With DFT (r2SCAN), we obtain for ordered Sn0.3Ge0.4Si0.3 (space group Imm2) (biaxial ε_∥ = +0.75%, (001) plane) a computed band gap of 0.30 eV.
Calculations on CaCu2GeSe4 (space group I-4) with SOGGA yield a computed band gap of 0.42 eV.
With hybrid DFT (HSE06), we obtain for AgHg5Cu (space group I4mm) a computed band gap of 0.00 eV.
Calculations on Ca3Ga2O6 (space group I4/mmm) (uniaxial strain ∥ [100]: +2%, transverse dimensions constant) with GW (G₀W₀@PBE) yield a computed band gap of 2.95 eV.
Calculations on ordered Tl2Cd0.5Hg0.5SiTe4 (space group P-42m) with DFT (LDA) yield a computed band gap of 0.53 eV.
Experiment gives unstrained MgTi2O5 (pseudobrookite, Cmcm) a band gap of 3.4 eV. Calculations on karrooite (MgTi2O5) (space group Cmcm) ([010]–[100] shear strain: +1.8%) with hybrid DFT (HSE06) yield a computed band gap of 4.43 eV.
Calculations on Pd5AuSb (space group P4/mmm) with DFT (PBEsol) yield a computed band gap of 0.00 eV.
Calculations on Al2SnTe (space group I-42d) (using the Al2SnSe cell parameters) with DFT (r2SCAN) yield a computed band gap of 1.19 eV.
With DD-r2SCANH, we obtain for WO2 (space group R3m) a computed band gap of 1.71 eV.
In the lab, RuAl2 (Fddd) shows a band gap of 0.3 eV (polycrystal, 95% dense, Arrhenius fit of resistivity above 500 K). With hybrid DFT (HSE06), we obtain for RuAl2 (space group Cmcm) a computed band gap of 0.00 eV.
With TM, we obtain for Ba3GaO (space group Pm-3m) a computed band gap of 0.00 eV.
Calculations on ZrPt5Co2 (space group I4/mmm) (ferromagnetic order) with OFR2 yield a computed band gap of 0.00 eV.